Crystal, Symmetry, System, Functional, Remark, Result, experiment
Sc3KO5, C2/m, -, r²SCAN+rVV10, -, mean atomic volume 14.3 Å³/atom, -
Y2NaO2, I4/mmm, -, r²SCAN+rVV10, -, crystallographic density Dx 3.13 g/cm^3; decomposition energy (negative if stable) 143 meV/atom; cohesive energy of the solid 5.58 eV per atom; electronic density of states at the Fermi level N(EF) 0.32 per eV per atom, -
AlCuTe2, P2_1/c, -, DFT-HSE06, -, calculated minimum direct band gap 2.39 eV, AlCuTe2 (I-42d): band gap 2.06 eV
V2NbO6, Pc, -, r²SCAN+U, -, OER overpotential 1.34 V; free energy change from *OH to *O 0.61 eV; Gibbs free energy of OH adsorption 0.44 eV; abs(ΔG_O* − ΔG_OH* − 1.6 eV) 0.99 eV, -
RhY14Na2O14I14Br5, P-1, -, DFT-HSE06, -, calculated VBM–CBM gap 2.09 eV, -
YLaSe2F2, R-3m, -, DFT-HSE06, -, calculated VBM–CBM gap 2.99 eV, -
β-MoMgO4, -, -, r²SCANh, -, heat of formation -2.47 eV per atom, formation enthalpy -329.9 kcal/mol (298 K)
RuMg3O4, I-43m, -, DFT-r2SCAN, -, crystallographic density Dx 5.18 g/cm^3; decomposition energy (negative if stable) 201 meV/atom; cohesive energy of the solid 5.10 eV per atom, -
Al3ZnCu2PdRh, P4mm, (110) surface plane, DFT-r2SCAN, "on (110), nearest to Rh", dissociative adsorption barrier of gas-phase H2 (r2SCAN) 0.09 eV, -
Hf3Mg4N7, R3, v(N) (q = 0) defect, DFT-r2SCAN, -, change in total supercell magnetisation on introducing a vacancy 0.00 Bohr magnetons, -
Ga2TeSe, R3m, -, DFT-HSE06, -, calculated minimum direct band gap 1.41 eV; calculated band gap including spin-orbit coupling 1.31 eV, "GaTe0.5Se0.5 (alloy, monoclinic, C2/m): band gap 1.8 eV (nanostructure, photoluminescence)"
Ac2Se3, I-42d, -, DFT-HSE06, -, crystallographic density Dx 7.44 g/cm^3; decomposition energy (negative if stable) -101 meV/atom, -
Hf3Bi2Rb2S10, C2/m, -, r²SCAN+rVV10, -, mean atomic volume 28.3 Å³/atom, -
AlLaTeO6, P-31c, -, "r²SCAN+rVV10, averaged at 300 K", -, direction-averaged hole mass 3.98 m0, -
V2Ni3O8, P4_332, -, DFT-HSE06, -, calculated VBM–CBM gap 4.00 eV, "V2Ni3O8 (Kagome staircase, Cmce): band gap 2.29 eV (single crystal, 300 K, optical absorption)"
Hf3KO2N2, R-3m, -, "r²SCAN+rVV10, with faces that a learned potential relaxed and DFT didn't", -, "nanoparticle formation energy ΔEf at a size of 5 nm, using slab models relaxed only with a machine-learned interatomic potential -2.234 eV per atom", -